Computed values

r²SCAN predicts that NbZrC2 (P4/mmm, no. 123) (lattice parameters set to TiNbC2 values) has a density of states N(E) averaged over approximately EF ± 0.2 eV of 0.269 states/eV per atom and a mean Fermi velocity ⟨vF⟩ of 7.543 10⁵ m/s.

LDA gives Al2Zn (I4/mcm, no. 140) a density of states N(E) averaged over approximately EF ± 0.2 eV of 0.355 states/eV per atom.

RPBE predicts that delta-NbN has a density of states N(E) averaged over approximately EF ± 0.2 eV of 0.512 states/eV per atom, a GH of 117.2 GPa, a modulus of elasticity (Hill average) of 310.5 GPa, an elastic stiffness coefficient c11 of 607.7 GPa, an elastic stiffness coefficient c12 of 138.5 GPa and an elastic stiffness coefficient c44 of 70.71 GPa. Experimentally, NbN (Fm-3m) has a shear modulus of 165 GPa (Voigt average of elastic constants measured by neutron scattering), a Young's modulus of 400 GPa (sound velocity), a C11 of 608 GPa (295 K, neutron scattering), a C12 of 134 GPa (295 K, neutron scattering) and a C44 of 117 GPa (295 K, neutron scattering).

revPBE gives Au2Hf (I4/mmm, no. 139) a density of states N(E) averaged over approximately EF ± 0.2 eV of 0.547 states/eV per atom and a mean Fermi velocity ⟨vF⟩ of 3.123 10⁵ m/s.

PBE gives HfSeTe (P-6m2) (-1.5% biaxial strain in the (0001) plane) a density of states N(E) averaged over approximately EF ± 0.2 eV of 0.343 states/eV per atom.

revPBE gives Nb2CN (P4/mmm, no. 123) a density of states N(E) averaged over approximately EF ± 0.2 eV of 0.416 states/eV per atom and a mean Fermi velocity ⟨vF⟩ of 8.312 10⁵ m/s.

r²SCAN gives PtTe (P63/mmc) (remark: doubtful) a density of states N(E) averaged over approximately EF ± 0.2 eV of 0.581 states/eV per atom and a mean Fermi velocity ⟨vF⟩ of 5.901 10⁵ m/s.

r²SCAN gives CuGeSb2S5 (P3m1, no. 156) a density of states N(E) averaged over approximately EF ± 0.2 eV of 0.460 states/eV per atom.

PBE+D4 predicts that B2 CdAu has a density of states N(E) averaged over approximately EF ± 0.2 eV of 0.248 states/eV per atom and a mean Fermi velocity ⟨vF⟩ of 15.43 10⁵ m/s.

vdW-DF gives WC-type TaN (uniaxial strain ∥ [1-100]: +1.6%) a density of states N(E) averaged over approximately EF ± 0.2 eV of 0.030 states/eV per atom, a strain-induced change in total energy of 4.630 meV/atom and a stress along the uniaxial loading direction (positive for tension) of 8.295 GPa.

LDA predicts that ReCl6 (R-3, no. 148) (uniaxial strain ∥ [0001]: -3%) has a density of states N(E) averaged over approximately EF ± 0.2 eV of 0.725 states/eV per atom and a largest local magnetic moment (spin contribution) of 0.000 μ_B.

AM05 gives ZrNi2 (Fd-3m) a density of states N(E) averaged over approximately EF ± 0.2 eV of 1.023 states/eV per atom.

PBEsol predicts that Hg2PBr (R3m, no. 160) has a density of states N(E) averaged over approximately EF ± 0.2 eV of 0.134 states/eV per atom.

LDA predicts that In3Ag (P63/mmc, no. 194) (remark: doubtful) has a density of states N(E) averaged over approximately EF ± 0.2 eV of 0.398 states/eV per atom.

PBEsol gives rock-salt TiN (Fm-3m) a density of states N(E) averaged over approximately EF ± 0.2 eV of 0.419 states/eV per atom and a mean Fermi velocity ⟨vF⟩ of 7.117 10⁵ m/s.

PBE gives Al2NiRh (P4/mmm, no. 123) (uniaxially strained by +2.4% along [001], zero transverse strain) a density of states N(E) averaged over approximately EF ± 0.2 eV of 0.436 states/eV per atom, a mean Fermi velocity ⟨vF⟩ of 4.625 10⁵ m/s, a strain-induced change in total energy of 4.759 meV/atom and a stress along the uniaxial loading direction (positive for tension) of 4.988 GPa.

r²SCAN gives a sheet of ZrSnSe4 a density of states N(E) averaged over approximately EF ± 0.2 eV of 0.150 states/eV per atom.

PBEsol gives Mg4LaSi3 (P4/mmm, no. 123) a density of states N(E) averaged over approximately EF ± 0.2 eV of 0.313 states/eV per atom.

optB88-vdW predicts that WCrTe4 (P-6m2) (remark: doubtful: the run may have ended in a false, metastable or unconverged electronic or spin state) has a density of states N(E) averaged over approximately EF ± 0.2 eV of 0.369 states/eV per atom, a spin polarization near the Fermi level of 82.45 % and a largest local magnetic moment (spin contribution) of 2.556 μ_B.

PBEsol gives bcc Ta (+2% (001) biaxial strain) a density of states N(E) averaged over approximately EF ± 0.2 eV of 1.347 states/eV per atom, a mean Fermi velocity ⟨vF⟩ of 5.888 10⁵ m/s, a strain-induced change in total energy of 11.27 meV/atom and a mean in-plane stress σ∥ (positive = tensile) of 4.990 GPa.

RPBE gives GaIn2Sb3 (P3m1, no. 156) (remark: doubtful) a density of states N(E) averaged over approximately EF ± 0.2 eV of 0.028 states/eV per atom.

LDA gives AgCoGe2 (Pmn21, no. 31) (at a pressure of 1.5 GPa) a density of states N(E) averaged over approximately EF ± 0.2 eV of 0.391 states/eV per atom.

PBEsol predicts that anti-CdI2-type Ti2O (P-3m1, no. 164) has a density of states N(E) averaged over approximately EF ± 0.2 eV of 0.365 states/eV per atom, a mean Fermi velocity ⟨vF⟩ of 3.631 10⁵ m/s, a direction-averaged ωp of 3.617 eV, an intraband plasma energy for polarisation parallel to the c axis of 4.661 eV, a direction-averaged ρλ of 16.31 10⁻¹⁶ Ω m² and an in-plane ρ0 × λ (⊥ c) of 22.41 10⁻¹⁶ Ω m².

WC gives CuBi2O4 (I4/mmm, no. 139) (remark: doubtful) a density of states N(E) averaged over approximately EF ± 0.2 eV of 0.209 states/eV per atom.

r²SCAN gives Bi2TiZr2Mg (Immm, no. 71) a density of states N(E) averaged over approximately EF ± 0.2 eV of 0.546 states/eV per atom.

r²SCAN gives Sn2AuCu3Ag2 (Pm, no. 6) a density of states N(E) averaged over approximately EF ± 0.2 eV of 0.247 states/eV per atom.

revPBE predicts that MgBNi3 (Pm-3m) has a density of states N(E) averaged over approximately EF ± 0.2 eV of 0.770 states/eV per atom.

PW91 predicts that Pt3Mo2 (P-3m1, no. 164) has a density of states N(E) averaged over approximately EF ± 0.2 eV of 1.259 states/eV per atom.

PBEsol gives MoWN2 (Pmm2, no. 25) (uniaxial strain ∥ [100]: -1%) (remark: doubtful: the average over energy may be far from the value at the Fermi level itself, and can even change the other way) a density of states N(E) averaged over approximately EF ± 0.2 eV of 0.507 states/eV per atom.

r²SCAN gives AlFe2W (Fm-3m, no. 225) (remark: not the ground state) a density of states N(E) averaged over approximately EF ± 0.2 eV of 0.700 states/eV per atom, a mean Fermi velocity ⟨vF⟩ of 1.975 10⁵ m/s, a spin polarization near the Fermi level of 93.29 % and a largest local magnetic moment (spin contribution) of 0.663 μ_B.

r²SCAN gives MnSnSe3 (R3) (no spin) a density of states N(E) averaged over approximately EF ± 0.2 eV of 0.462 states/eV per atom.

WC predicts that D022-TiGa3 (I4/mmm) has a density of states N(E) averaged over approximately EF ± 0.2 eV of 0.373 states/eV per atom and a mean Fermi velocity ⟨vF⟩ of 5.422 10⁵ m/s.